crystal & symmetry & case & method & result & experimental value \\
\hline
W2MoSe6 & P-6m2 & - & HSE06+D3 & calculated lowest direct band-gap energy E_dir 1.782 eV & - \\
hexagonal SrLiBi & P-6m2 & - & MS-PBEl & calculated lowest direct band-gap energy E_dir 0.571 eV & - \\
orthorhombic BaCa3Se4 & Cmmm & - & DD-RSH-CAM & calculated lowest direct band-gap energy E_dir 3.363 eV & - \\
tetragonal CaAgTeF & P4/nmm & - & HSE06 hybrid DFT & calculated lowest direct band-gap energy E_dir 2.162 eV & - \\
Mg2Zn3S2Se3 & Imm2 & +2% biaxial strain in the (010) plane, other dimensions held & DD-r2SCANH+SOC & calculated lowest direct band-gap energy E_dir 3.335 eV & - \\
monoclinic In3Al2Sb3As2 & Cm & at 1.5 gigapascals & HSE06 hybrid DFT & calculated lowest direct band-gap energy E_dir 0.961 eV & - \\
orthorhombic CH4N2Te & P21212 & at 0.5 gigapascals & HSE06+D3 & calculated lowest direct band-gap energy E_dir 2.929 eV; hole effective mass (harmonic mean over directions) 0.846 mₑ & - \\
monoclinic C10H8I2N2Pt & C2/c & at 1.5 gigapascals & HSE06+D3 & calculated lowest direct band-gap energy E_dir 2.497 eV & - \\
cubic tricopper phosphide (Cu3P) & Pm-3m & - & HISS & calculated lowest direct band-gap energy E_dir 1.600 eV; hole effective mass (harmonic mean over directions) 0.682 mₑ & - \\
CO2 & Pa-3 & at 1 GPa & r2SCAN+D4 & calculated lowest direct band-gap energy E_dir 7.593 eV & - \\
tetragonal CaCdO2 & P4/nmm & - & PBE0-1/3 & calculated lowest direct band-gap energy E_dir 4.548 eV & Cd0.5Ca0.5O (alloy, Fm-3m): optical gap 2.83 eV \\
KIrSe2 & P-3m1 & on the lattice of KIrS2 & HSE06 hybrid DFT & calculated lowest direct band-gap energy E_dir 2.256 eV; modulus of rigidity (Hill average) 45.78 GPa; Hill Young's modulus EH 121.2 GPa; elastic stiffness c11 186.1 GPa; elastic stiffness c12 102.2 GPa; elastic stiffness c13 79.67 GPa & - \\
trigonal La2STeH2 & P-3m1 & ε_[1-100] = +2%, uniaxial & HSE06 hybrid DFT & calculated lowest direct band-gap energy E_dir 2.489 eV; hole effective mass (harmonic mean over directions) 0.663 mₑ; ΔE vs. the undeformed cell 2.949 meV/atom; longitudinal stress in uniaxial tension (+) or compression (−) 2.379 GPa & - \\
zinc-blende cadmium(II) selenide & - & - & DFT-LDA & calculated lowest direct band-gap energy E_dir 0.373 eV & band gap 1.68 eV (zincblende, 298 K) \\
SrCuSF & P4/nmm & -3.6% uniaxial strain along [001], other dimensions held & HSE06 hybrid DFT & calculated lowest direct band-gap energy E_dir 3.053 eV; median of the energy distribution of optical transitions 7.829 eV; ΔE vs. the undeformed cell 7.860 meV/atom; longitudinal stress in uniaxial tension (+) or compression (−) -3.904 GPa & unstrained SrCuSF (P4/nmm): band gap 3.1 eV \\
tetragonal Ba2SrHf3O9 & P4/mmm & at 6 gigapascals & HSE06@PBE & calculated lowest direct band-gap energy E_dir 5.672 eV & - \\
trigonal PbHgSeTe & P3m1 & - & HSE06 hybrid DFT & calculated lowest direct band-gap energy E_dir 0.306 eV & - \\
triclinic Si6CSn4Ge & P1 & at 4 gigapascals & HSE06 hybrid DFT & calculated lowest direct band-gap energy E_dir 0.393 eV & - \\
triclinic Ge4Zn2O4Br3Cl & P1 & at 8 gigapascals & GW (G0W0@HSE06) & calculated lowest direct band-gap energy E_dir 3.349 eV & - \\
GaS & Cmcm & - & DSH & calculated lowest direct band-gap energy E_dir 3.081 eV & GaS (P63/mmc): smallest direct gap 2.8 eV (298 K, approximate one-photon absorption edge) \\
C7H13ClN2O5 & P21/c & - & PBE0 & calculated lowest direct band-gap energy E_dir 6.930 eV & - \\
monoclinic In2B2PAs3 & Cm & (010)-plane biaxial strain: +1.5% & HSE03 & calculated lowest direct band-gap energy E_dir 0.261 eV & - \\
orthorhombic cadmium selenate (CdSeO4) & Cmcm & - & evGW@r2SCAN & calculated lowest direct band-gap energy E_dir 5.641 eV & - \\
CaSbO3 & R-3 & - & PBE0 & calculated lowest direct band-gap energy E_dir 3.838 eV; median of the energy distribution of optical transitions 8.480 eV & - \\
monoclinic gallium chloride (GaCl3) & P21/c & at 8 gigapascals & HSE06+D3(BJ) & calculated lowest direct band-gap energy E_dir 4.740 eV; hole effective mass (harmonic mean over directions) 1.291 mₑ & - \\
tetragonal MgLi2SiS4 & I-42m & - & DD-r2SCANH & calculated lowest direct band-gap energy E_dir 5.349 eV & - \\
trigonal Cd5ZnSe5Te & P3 & - & HSE06 hybrid DFT & calculated lowest direct band-gap energy E_dir 1.518 eV & - \\
orthorhombic Y2TaN3O & Immm & - & HISS & calculated lowest direct band-gap energy E_dir 1.775 eV; hole effective mass (harmonic mean over directions) 0.324 mₑ & - \\
Ge2ZrF8 & C2/m & - & optB88-vdW & calculated lowest direct band-gap energy E_dir 4.406 eV & - \\
CS2 & P42/mnm & +1.5% biaxial strain in the (001) plane & HSE06+D3 & calculated lowest direct band-gap energy E_dir 4.136 eV & - \\
tetragonal cadmium silicon diphosphide (CdSiP2) & I-42d & ε_[110] = -0.8%, uniaxial & GW (G0W0@r2SCAN) & calculated lowest direct band-gap energy E_dir 2.065 eV & unstrained CdSiP2 (chalcopyrite, I-42d): smallest direct gap 2.65 eV (293 K, thermoreflectance) \\
monoclinic Cd2Hf3O8 & C2/m & - & HSE06 hybrid DFT & calculated lowest direct band-gap energy E_dir 4.920 eV & - \\